MgPb2S2Se (I4/mmm)
functional: M11
calculated widest gap near the Fermi level: 5.897 eV
calculated gap between filled and empty levels: 5.897 eV

CaIn2PbBr6 (R3)
functional: hybrid DFT (HSE06)
calculated widest gap near the Fermi level: 3.790 eV
calculated gap between filled and empty levels: 3.790 eV

MnS2O6F2 (P-3), neutral Mn-on-S antisite, 33-atom cell
functional: HSE12
calculated widest gap near the Fermi level: 1.586 eV
calculated gap between filled and empty levels: 0.869 eV
net spin moment of the cell: 16 μB
largest spin moment on one atom: 4.453 μB

In7GaTe4Se4 (Pm)
functional: HSE03
calculated widest gap near the Fermi level: 0.639 eV
calculated gap between filled and empty levels: 0.639 eV

NaSeAsS (Cc), neutral S antisite on the Se site, calculated in a cell of 32 atoms
functional: HSE12
calculated widest gap near the Fermi level: 2.037 eV
calculated gap between filled and empty levels: 2.037 eV

BaInVF6 (P3m1), neutral Ba self-interstitial, calculated in a cell of 27 atoms
functional: B3LYP
calculated widest gap near the Fermi level: 2.115 eV
calculated gap between filled and empty levels: 0.656 eV
net spin moment of the cell: 8 μB
largest spin moment on one atom: 2.263 μB

InGaN2 (P-4m2)
functional: DFT (r2SCAN)
calculated widest gap near the Fermi level: 0.627 eV
calculated gap between filled and empty levels: 0.627 eV
observed: In0.5Ga0.5N (alloy, wurtzite, P63mc): band gap = 1.75 eV (film, 295 K, optical absorption)

tetragonal yttrium niobate, In replacing Y, on 1 of 8 sublattice sites
functional: TASK
calculated widest gap near the Fermi level: 4.571 eV
calculated gap between filled and empty levels: 4.571 eV
observed: undoped YNbO4 (monoclinic fergusonite, C2/c): band gap = 4.55 eV (powder, UV-vis diffuse reflectance)

Ga6AlP4As3 (Imm2)
functional: DFT (r2SCAN)
calculated widest gap near the Fermi level: 1.666 eV
calculated gap between filled and empty levels: 1.666 eV

barium zirconate (I4/mcm), C replacing O (6-fold site), C doping level: 4.17%
functional: CAM-B3LYP
calculated widest gap near the Fermi level: 5.358 eV
calculated gap between filled and empty levels: 5.358 eV
net spin moment of the cell: 2 μB
largest spin moment on one atom: 0.745 μB
observed: undoped BaZrO3 (cubic perovskite, Pm-3m): band gap = 5.33 eV

Ge7Si3 (Cm)
functional: hybrid DFT (HSE06)
calculated widest gap near the Fermi level: 1.002 eV
calculated gap between filled and empty levels: 1.002 eV

Hg2TeBr3 (P2_1/c)
functional: r2SCAN+D4
calculated widest gap near the Fermi level: 2.175 eV
calculated gap between filled and empty levels: 2.175 eV
observed: band gap = 2.03 eV (optical absorption edge)

Al4As3Sb (Cm), S substituting for As (site 4 of 4), 4.17% S
functional: OFR2
calculated widest gap near the Fermi level: 1.148 eV
calculated gap between filled and empty levels: 0.000 eV

In4PAs2Sb (I-4)
functional: hybrid DFT (HSE06)
calculated widest gap near the Fermi level: 0.458 eV
calculated gap between filled and empty levels: 0.458 eV

YScCu2O4 (P-3m1), Ni replacing Cu, on 1 of 8 sublattice sites
functional: B1WC
remark: doubtful
calculated widest gap near the Fermi level: 2.858 eV

Al3PAs2 (I-4m2)
functional: DFT (LDA)
calculated widest gap near the Fermi level: 1.380 eV
calculated gap between filled and empty levels: 1.380 eV

MgAg2SnTe4 (I-4)
functional: DFT (PBEsol)
remark: doubtful
calculated widest gap near the Fermi level: 0.393 eV

periclase (magnesium oxide), Sr replacing Mg, on 1 of 27 sublattice sites
functional: DD-PBE0
calculated widest gap near the Fermi level: 7.672 eV
calculated gap between filled and empty levels: 7.672 eV
observed: undoped MgO (rock salt, Fm-3m): band gap = 7.83 eV

In5GaTeSe5 (P3m1), neutral Ga antisite on the In site (site 4 of 5), calculated in a cell of 36 atoms
functional: DD-r2SCANH
calculated widest gap near the Fermi level: 1.112 eV
calculated gap between filled and empty levels: 1.112 eV

perovskite zinc metagermanate (Pnma)
functional: PBEsol+U
calculated widest gap near the Fermi level: 2.439 eV
calculated gap between filled and empty levels: 2.439 eV

rubidium tetracyanoborate (I4_1/a), Si replacing B, on 1 of 4 sublattice sites
functional: hybrid DFT (HSE06)
calculated widest gap near the Fermi level: 4.457 eV
calculated gap between filled and empty levels: 1.730 eV
net spin moment of the cell: 1 μB
largest spin moment on one atom: 0.130 μB

Ag2GeS3 (Cmc21), Cd substituting for Ag, 25% Cd
functional: hybrid DFT (HSE06)
calculated widest gap near the Fermi level: 1.425 eV
calculated gap between filled and empty levels: 0.000 eV
observed: Ag2GeS3 (Cmc21): optical gap = 2.04 eV (extrapolated as for an indirect gap, at an unstated temperature, by diffuse reflectance, on a polycrystalline sample)

nickel tantalate (P4_2/mnm), Sc replacing Ni, on 1 of 4 sublattice sites
functional: hybrid DFT (HSE06)
calculated widest gap near the Fermi level: 3.518 eV
calculated gap between filled and empty levels: 0.000 eV
net spin moment of the cell: 5 μB
largest spin moment on one atom: 1.732 μB

Cd2Zn2STe3 (Pm), neutral Te antisite on the Cd site (next to 1 S and 3 Te), calculated in a cell of 32 atoms
functional: HSE12s
calculated widest gap near the Fermi level: 0.832 eV